First-principles data

B2 SrTe | evGW@r2SCAN | theoretical smallest direct gap 1.693 eV; vs measured: SrTe (Fm-3m): smallest direct gap = 3.6 eV (optical spectroscopy)